Calculated properties

hybrid DFT (HSE06) gives SiZrO4 in Cmmm a calculated lowest direct bandgap of 3.101 eV. DFT-PBEsol gives orthorhombic LaNaO6Pb2 in Amm2 an E_f of -1.62 eV/atom. SCAN gives tetragonal ordered Si0.5Ge0.25Sn0.25 in P-4m2 a calculated lowest direct bandgap of 0.488 eV. PET-OMat-S (machine-learned potential) predicts that rhombohedral ordered RuGe0.25Si0.75 in R3 (ε_biax = +1.5% in the (11-20) plane) has a strain energy Es of 6.331 meV per atom and an average in-plane stress (tensile positive) of 4.884 GPa. DFT-PBE predicts that CoPt in Pm-3m (remark: doubtful; without LO-TO splitting) has an ω_max(Γ) of 195 cm^-1. DFT-PBE predicts that rutile germanium dioxide (external pressure of 5 GPa) (remark: without LO-TO splitting) has an ω_max(Γ) of 816 cm^-1. As measured, GeO2 (rutile-type, P42/mnm) at ambient pressure has a highest zone-centre phonon of 873 cm⁻¹ (300 K, micro-Raman spectroscopy). SevenNet-l3i5+D3(BJ) (machine-learned potential) predicts that alpha-PbO2-type titanium dioxide (-1.5% uniaxial deformation along [001]) has a mean atomic volume of 10.3 Å³/atom. As measured, unstrained TiO2 (P42/mnm) has a volume of 10.39 Å³/atom (300 K, diffraction). PET-OMAD-S (machine-learned potential) gives InHF2 in P4/mmm (-1.5% biaxial strain in the (001) plane) a mean atomic volume of 15.9 Å³/atom. PET-MAD-S 1.6 (machine-learned potential) gives trigonal ordered Zr0.5Hf0.5Se2 in P-3m1 (remark: doubtful: it includes the strain energy of another functional's geometry) an E_f of -1.54 eV/atom. DFT-PBEsol predicts that fcc platinum has a mean atomic volume of 15.0 Å³/atom. In experiments on it, the volume is 15.09 Å³/atom (diffraction). SevenNet-l3i5 (machine-learned potential) gives rhombohedral ordered Mg0.5Cd0.5SnO3 in R3 (ε_biax = -2% in the (0001) plane) a strain energy Es of 9.811 meV per atom and an average in-plane stress (tensile positive) of -6.359 GPa. DFT-PBEsol predicts that SnSiO4 in F-43m has a bulk modulus B0 of 109 GPa. DFT-PBE predicts that monoclinic ordered Sn0.5Ge1.5SiN4 in Pm (ε_biax = +1.6% in the (001) plane) has a calculated band gap Eg of 2.09 eV. LDA (VWN) gives CaMg2Bi2 in P-3m1 a direction-averaged hole mass mh (harmonic mean) of 0.089 mₑ. When CaMg2Bi2 (P-3m1) is measured, the hole mass is 0.46 m_e (single crystal, density-of-states mass from room-temperature Seebeck and Hall data). PBE+D3(BJ) gives α-germanium nitride (external pressure of 16 GPa) a calculated band gap Eg of 3.16 eV. MEAM (force field) predicts that L10 CuNi in P4/mmm (+3% uniaxial strain along [100]) has a frequency of the lowest Γ-point optical mode (negative values denote imaginary frequencies) of 186.0 cm^-1. DFT-PBE gives rock-salt titanium carbide a density of states within about 0.2 eV of the Fermi energy of 0.151 states/eV per atom and a mean magnitude of the group velocity on the Fermi surface of 5.676 10⁵ m/s. SevenNet-l3i5 (machine-learned potential) gives hexagonal SSnTe in P-6m2 (remark: doubtful: it includes the strain energy of another functional's geometry) an E_f of 0.04 eV/atom. DFT-PBEsol predicts that tetragonal I2K2Na2O in I4/mmm has a frequency of the lowest Γ-point optical mode (negative values denote imaginary frequencies) of 13.41 cm^-1. SCAN predicts that beta-nickel monoaluminide (external pressure of 8 GPa) has a mean atomic volume of 11.1 Å³/atom. Experimentally, NiAl (Pm-3m) at ambient pressure has a volume of 11.96 Å³/atom (diffraction). DFT-PBEsol gives monoclinic CoGePt3Si3 in Pm a mean atomic volume of 14.3 Å³/atom. MACE-MPA-0 (machine-learned potential) gives SrScGaO4 in I4mm a mean atomic volume of 12.7 Å³/atom. DFT (LDA) gives monoclinic CoCuFe2 in P2/m (+3.6% (001) biaxial strain, out-of-plane dimension fixed) a density of states within about 0.2 eV of the Fermi energy of 0.911 states/eV per atom, a mean magnitude of the group velocity on the Fermi surface of 2.899 10⁵ m/s, a degree of spin polarisation around EF of -61.30 %, a maximum local spin moment of 2.652 μB, a strain energy Es of 39.16 meV per atom and an average in-plane stress (tensile positive) of 14.63 GPa. SevenNet-l3i5 (machine-learned potential) predicts that Co4AgCu3 in I4/mmm (+2.4% uniaxial strain along [001]) has a strain energy Es of 2.994 meV per atom and a σ (uniaxial, tension positive) of 3.343 GPa.